First-principles data

DFT-PBE run on HfMo (010) surface (space group #65), 12.3 Å thin film finished: mean nearest-neighbour distance = 2.772 angstrom, film thickness measured between the outermost atomic centers = 10.21 angstrom, shortest interatomic distance d_min = 2.701 angstrom
PBE0@PBE run on InGa2Se2S (space group Cm), sheet, 2 layers finished: calculated minimum direct band gap = 2.851 eV
MACE-MPA-0 (machine-learned potential) run on ordered BiSbTe2.5Se0.5 (space group #8) (remark: without LO-TO splitting) finished: maximum zone-center phonon frequency (no LO-TO splitting) = 169 cm^-1
DFT-PBE run on NaLiTa2O6 (space group R3), neutral Ta-on-Li antisite, 40-atom cell (remark: doubtful: the moment doesn't fit the electron count, so bands are partly filled on this k-mesh) finished: net magnetic moment of the simulation cell (spin only) = 0.738 μ_B, maximum spin magnetic moment on a single atom = 0.073 μ_B
DFT-PBE run on Ba2ZrSnO6 (space group #123), neutral Ba interstitial (Ba_i), 30-atom supercell finished: calculated largest E_g near the Fermi energy = 1.905 eV, calculated E_gap (HOMO-LUMO) = 0.088 eV [experiment: undoped BaZr0.5Sn0.5O3 (alloy, Pm-3m): band gap 4.2 eV (UV-vis diffuse reflectance at room temperature)]
PET-OMat-S+D3(BJ) (machine-learned potential) run on InS (space group #194) finished: volume per atom = 26.3 Å³/atom [experiment: InS (Pnnm): volume 23.29 Å³/atom (diffraction)]
HSE06@PBE run on Zn2SiO4 phase II, neutral vacancy on the Si sublattice (VSi), 28-atom supercell finished: calculated E_gap (HOMO-LUMO) = 1.987 eV, net magnetic moment of the simulation cell (spin only) = 4 μ_B, maximum spin magnetic moment on a single atom = 0.479 μ_B
DFT (LDA) run on ordered Zr0.5Ti0.5SeTe, I substituting for Se (ISe) (next to 2 Ti and 1 Zr) in a sheet, I doping level: 25% finished: density of electronic states g(E) within roughly 0.4 eV on either side of the Fermi level = 0.460 states/eV per atom
optB88-vdW run on Ca2FeO3Cl (space group #129) finished: net magnetic moment μ = 0.60 μB per atom
DFT (LDA) run on WMoS2Te2 (space group Cm), sheet, 3 layers finished: hole conductivity effective mass (directional harmonic mean) = 1.906 mₑ
DFT-PBEsol run on In2Ga5P7 (space group Imm2), Cd substituting for In, 1 in 4 finished: length of lattice vector a = 3.873 angstrom, cell length b = 27.71 angstrom, unit-cell edge length c = 5.587 angstrom, ⟨d_NN⟩ (dopant site, 4-fold coordination) = 2.509 angstrom, relative change in volume per atom = -0.450 %
optB88-vdW run on IrSn2 (space group #225), Cd substituting for Sn (CdSn), site fraction 1/16 finished: density of electronic states g(E) within roughly 0.4 eV on either side of the Fermi level = 0.461 states/eV per atom